First-principles data

PBEsol gives iron on the nickel site (Fe_Ni) (site 2 of 2) in Sc4CoNi3 [P4/mmm] (sublattice concentration 1/12) a lattice parameter a of 3.093 Å, a lattice parameter c of 12.54 Å, an average distance from the dopant site to its 8 nearest neighbors of 2.678 Å and a relative variation of the volume per atom of -0.363 %.
PBEsol gives InAl2NAs2 [Cm] an average DOS within approximately ±0.4 eV of the Fermi level of 0.095 states/eV per atom.
SCAN predicts that the (100) surface of SrMgGe [Pnma] (11.6 Å film) (remark: doubtful: it includes the strain energy of another functional's geometry) has a surface energy of 1.1 J/m2.
HSE06 predicts that Fr4TlF5 [I4] has a calculated largest gap near E_F of 5.705 eV and a calculated energy gap between occupied and unoccupied states of 5.705 eV.
PBEsol predicts that SrAu2SiSe4 [I222] has a bulk modulus K of 32 GPa.
vdW-DF3-opt2 gives BaPbTa15O32 [R3] (remark: doubtful: the cell and its end members may not have kept one structure) a mixing energy relative to Ba2Ta15O32 and Pb2Ta15O32 in the R-3 structure of 0.939 meV atom⁻¹.
LDA (VWN) gives a thin (100)-oriented layer of SrMg2Ir2 (≈11-Å-thick layer with the outermost Ir substituted by Rh, indices in the ordered crystal's lattice basis) a calculated electronic band gap of 0.0 eV.
r2SCAN gives arsenic on the selenium site (As_Se) (next to 2 Pt and 1 Zr) in HfZr2PtSe8 [P2/m] (sublattice concentration 1/16) (remark: doubtful: it includes the strain energy of another functional's geometry) a ΔE_sub of 1.1 eV.
r2SCAN predicts that LaPd6Sb [P4/mmm] has an average DOS within approximately ±0.4 eV of the Fermi level of 0.358 states/eV per atom.
r2SCAN gives a (110)-oriented surface of Ti3AuAl2 [P4/mmm] (4.0 Å thick film) a surface energy of 1.8 J/m2.
AM05 gives Zr6V5BiC2 [R3m] (pair in the far arrangement) an average DOS within approximately ±0.4 eV of the Fermi level of 1.191 states/eV per atom.
r2SCAN gives Zr6IrSb2 [P-62m] a lattice parameter a of 7.876 Å, a lattice parameter c of 3.665 Å, a density of 8.292 g/cm³, an avg. NN distance r_NN of 2.868 Å and a mean interatomic distance between antimony and its 9 nearest neighbouring atoms of 3.014 Å.
SOGGA gives nitrogen on the sulfur site (N_S) (6-fold site) in CsUCuS3 [Cmcm] (sublattice concentration 1/18) a ΔE_sub of 0.7 eV.
HSE06 gives barium indium oxide [C2/m] a calculated electronic band gap of 3.2 eV. In the lab, Ba2In2O5 (Ima2) shows an optical gap of 2.94 eV (at an unstated temperature, by diffuse reflectance spectroscopy, on a polycrystal).
LDA gives a (100)-oriented surface of In4GaP4Sb [Imm2] (8.4 Å thick film) a calculated direct band gap of 0.523 eV.
optB88-vdW gives the (110) surface of RbCuC2 [P4/mmm] (9.5 Å film) a calculated electronic band gap of 1.9 eV.
HSE06 predicts that a (100)-oriented surface of Ni3Sb [I4/mmm] (3.7 Å thick film) has an E_vac − E_F of 4.7 eV.
PET-OMat-S (machine-learned potential) gives a (0001)-oriented surface of lanthanum sesquiselenide [R-3c] (13.0 Å thick film) a surface energy of 0.2 J/m2.
PBEsol predicts that bismuth on the titanium site (Bi_Ti) (site 2 of 3) in Ti10Ga6N [P-31m] (sublattice concentration 1/20) has a ΔE_sub of 1.9 eV.
r2SCAN predicts that chromium on the zinc site (Cr_Zn) (4-fold site) in Zn2Mo3O8 [P63mc] (sublattice concentration 1/4) (remark: doubtful: this method may have relaxed the cell to another structure than the given one) has a net spin magnetic moment per cell of 3.994 μ_B and a maximum atom-resolved spin moment of 2.535 μ_B.
HSE06 gives Co substituting for Fe in D019 Fe3Ge [P63/mmc] (1 in 18) an average DOS within approximately ±0.4 eV of the Fermi level of 0.338 states/eV per atom, an electron spin polarization in an energy window around E_F of -24.96 %, a net spin magnetic moment per cell of 47.81 μ_B and a maximum atom-resolved spin moment of 2.921 μ_B.
MS-B86bl predicts that K2LaReN4 [I-4] has an effective mass of electrons of 0.99 mₑ.
HSE06 gives niobium on the scandium site (Nb_Sc) in ScTiNi [P-62m] (sublattice concentration 1/9) an average DOS within approximately ±0.4 eV of the Fermi level of 0.469 states/eV per atom.
DSH gives antimony on the sulfur site (Sb_S) (next to 3 Cd and 1 Mg) in Mg2Cd3HgS6 [Cm] (sublattice concentration 1/18) (remark: doubtful) a calculated largest gap near E_F of 0.932 eV and a calculated energy gap between occupied and unoccupied states of 0.932 eV.
r2SCAN+D3(BJ) gives a neutral germanium vacancy defect (Vac_Ge) (site 1 of 2) in GeNO2 [Pm] (32-atom simulation cell) (remark: doubtful: the cell isn't fully relaxed) a net spin magnetic moment per cell of 4 μ_B and a maximum atom-resolved spin moment of 0.904 μ_B.
r2SCAN gives selenium on the oxygen site (Se_O) in zinc(II) oxide (sublattice concentration 1/24) a ΔE_sub of 2.8 eV.
PBEsol gives a neutral bismuth vacancy defect (Vac_Bi) in Cu3BiO4 [Pm-3n] (32-atom supercell, referenced to the pure elements) an energy of formation of 2.3 eV.
PBEsol predicts that the (11-20) surface of CsNa5Bi2 [P3m1] (13.6 Å film) has a calculated electronic band gap of 0.0 eV.
r2SCAN predicts that gold on the aluminum site (Au_Al) in α-titanium aluminium carbide 312 (x_Au = 12.5%) has an average DOS within approximately ±0.4 eV of the Fermi level of 0.334 states/eV per atom.
r2SCAN+SOC predicts that a (001)-oriented surface of TaCuGe [Pnma] (14.7 Å thick film) has an average DOS within approximately ±0.2 eV of the Fermi level of 0.379 states/eV per atom.
PET-OMat-S (machine-learned potential) gives LaYSc6 [P-6m2] a bulk modulus K of 43 GPa.
r2SCAN gives Ti substituting for In in YInO3 [Pnma] (1 in 8) a net spin magnetic moment per cell of 1 μ_B and a maximum atom-resolved spin moment of 0.715 μ_B.